Computed values

Measurements on MgZnO2 (alloy, P63mc) find a band gap of 4.5 eV (film). We ran r2SCAN+rVV10 on magnesium zinc oxide (MgZnO2) (space group #160) (+0.75% biaxial strain in the (0001) plane) and found that its calculated smallest valence-to-conduction band gap at the same k-point is 2.129 eV.

As measured, unstrained LaAlO3 (R-3c) has a band gap of 5.6 eV (single crystal, optical measurement). We ran DFT (PBEsol) on rhombohedral lanthanum aluminate (+0.5% biaxial strain in the (0001) plane) and found that its calculated smallest valence-to-conduction band gap at the same k-point is 3.990 eV.

We ran optB86b-vdW on GeC (germanium carbide) (space group #166) and found that its calculated smallest valence-to-conduction band gap at the same k-point is 1.500 eV.

When B3N2P (space group #119) (on the lattice of B3N2As) is calculated with DFT (PBE), the calculated smallest valence-to-conduction band gap at the same k-point is 1.779 eV.

When lithium beryllium phosphide (LiBeP) (space group #129) is calculated with PBE0@PBE, the calculated smallest valence-to-conduction band gap at the same k-point is 2.950 eV.

In experiments on BaSe (NaCl type, Fm-3m) at ambient pressure, the smallest direct gap is 3.66 eV (single crystal, 2 K, direct gap at X point). We ran LDA (VWN) on rock-salt BaSe (space group Fm-3m) (at 8 GPa) and found that its calculated smallest valence-to-conduction band gap at the same k-point is 1.599 eV.

Measurements on C (diamond, Fd-3m) at ambient pressure find a smallest direct gap of 7.12 eV (onset of direct absorption, natural diamond, optical absorption). When diamond (carbon) (at 10 GPa) is calculated with HSE06@PBE, the calculated smallest valence-to-conduction band gap at the same k-point is 7.020 eV.

We ran AM05 on antifluorite lithium sulfide (+2.4% biaxial strain in the (111) plane) and found that its calculated smallest valence-to-conduction band gap at the same k-point is 3.977 eV.

When half-Heusler titanium cobalt antimonide (+2.4% biaxial strain in the (001) plane, other dimensions held) is calculated with WC, the calculated smallest valence-to-conduction band gap at the same k-point is 1.662 eV.

In experiments on BN (hexagonal (h-BN), P63/mmc), the smallest direct gap is 6.4 eV (film, 300 K, photocurrent spectroscopy). When BN (boron nitride) (space group #187) (-4.5% biaxial strain in the (0001) plane) is calculated with DFT-LDA, the calculated smallest valence-to-conduction band gap at the same k-point is 4.628 eV.

We ran RPBE on InAlPAs (space group #25) (-1.5% biaxial strain in the (001) plane) and found that its calculated smallest valence-to-conduction band gap at the same k-point is 0.886 eV.

We ran DFT (PBE) on magnesium cadmium sulfide (MgCdS2) (space group #156) (on the lattice of MgCdSe2) and found that its calculated smallest valence-to-conduction band gap at the same k-point is 1.382 eV.

We ran GW (G₀W₀@PBE) on InBN2 (space group #115) (+1% biaxial strain in the (110) plane) and found that its calculated smallest valence-to-conduction band gap at the same k-point is 1.421 eV.

When NaCl (Fm-3m) is measured, the band gap is 8.5 eV (NaCl type). When rock-salt NaCl (space group Fm-3m) is calculated with HSE06@PBE, the calculated smallest valence-to-conduction band gap at the same k-point is 6.461 eV.

Measurements on Al0.5In0.5P (alloy, F-43m) find a smallest direct gap of 2.61 eV (film, 6e+17 carriers per cm³, p-type cladding layer in laser structure, photoreflectance). When indium aluminum phosphide (InAlP2) (space group #156) (-3% biaxial strain in the (0001) plane) is calculated with GW (G₀W₀@PBE), the calculated smallest valence-to-conduction band gap at the same k-point is 2.271 eV.

When In4P3As (space group #115) is calculated with HSE06@PBE, the calculated smallest valence-to-conduction band gap at the same k-point is 1.040 eV.

Experiment gives unstrained GeO2 (rutile, P42/mnm) a band gap of 4.68 eV (10 K, optical absorption). When rutile germanium dioxide (space group #136) (+0.5% biaxial strain in the (001) plane) is calculated with r2SCAN meta-GGA, the calculated smallest valence-to-conduction band gap at the same k-point is 2.224 eV.

When cesium tin arsenide (CsSnAs) (space group #186) is calculated with DFT-LDA, the calculated smallest valence-to-conduction band gap at the same k-point is 0.492 eV.

In experiments on unstrained AlAs (zincblende, F-43m), the smallest direct gap is 2.95 eV (300 K). We ran HSE06@PBE on cubic aluminum arsenide (-1.6% uniaxial strain along [001]) and found that its calculated smallest valence-to-conduction band gap at the same k-point is 2.743 eV.

We ran r2SCAN meta-GGA on K2PtBr4 (potassium tetrabromoplatinate(II)) (space group #123) (+2% biaxial strain in the (001) plane) and found that its calculated smallest valence-to-conduction band gap at the same k-point is 1.718 eV.

When CdZnS2 (space group P-4m2) is calculated with DFT (PBE), the calculated smallest valence-to-conduction band gap at the same k-point is 1.364 eV.

In the lab, SiC (3C, F-43m) shows a smallest direct gap of 5.8 eV (X5v-X1c critical point transition, assigned with band calculation, reflectivity). When 2H-SiC (space group P63mc) is calculated with WC, the calculated smallest valence-to-conduction band gap at the same k-point is 3.884 eV.

When RbLaO2 (space group R-3m) is calculated with DFT-LDA, the calculated smallest valence-to-conduction band gap at the same k-point is 3.167 eV.

We ran DFT (PBEsol) on Li2GeN2 (space group I4/mmm) and found that its calculated smallest valence-to-conduction band gap at the same k-point is 2.145 eV.

We ran HSE06@PBE on layered hexagonal MgMoN2 (at 12 GPa) and found that its calculated smallest valence-to-conduction band gap at the same k-point is 2.338 eV.

We ran mBJ on wolframite-type indium tantalate and found that its calculated smallest valence-to-conduction band gap at the same k-point is 5.413 eV.

Measurements on BP (F-43m) find a smallest direct gap of 4.25 eV (film, photo- and electroreflectance). We ran GFN1-xTB (tight binding) on zinc-blende BP (space group F-43m) (at 6 GPa) and found that its calculated smallest valence-to-conduction band gap at the same k-point is 3.212 eV.

When LiHF2 (lithium bifluoride) (space group #140) is calculated with DFT (PBEsol), the calculated smallest valence-to-conduction band gap at the same k-point is 7.984 eV.

When unstrained ZnO (zinc blende, F-43m) is measured, the band gap is 3.27 eV. When ZnO (space group F-43m) (+1% biaxial strain in the (111) plane) is calculated with HSE06@PBE, the calculated smallest valence-to-conduction band gap at the same k-point is 2.406 eV.

When TlSbTe2 (thallium antimony telluride) (space group #166) is calculated with r2SCAN+rVV10 (remark: doubtful: the gap is so narrow that the bands may be crossed or inverted), the calculated smallest valence-to-conduction band gap at the same k-point is 0.095 eV.

Measurements on ZrO2 (tetragonal, P42/nmc) find a smallest direct gap of 5.87 eV (film, nanostructure, 5 nm layers in Al2O3 nanolaminate, Al2O3 absorption subtracted, optical transmission and reflection). When tetragonal zirconia (+3% biaxial strain in the (001) plane) is calculated with HSE06@PBE, the calculated smallest valence-to-conduction band gap at the same k-point is 5.550 eV.

In the lab, unstrained CdTe (sphalerite, F-43m) shows a band gap of 1.5 eV (at Γ). When sphalerite-type cadmium telluride (+0.5% biaxial strain in the (001) plane) is calculated with DFT (PBE), the calculated smallest valence-to-conduction band gap at the same k-point is 0.581 eV.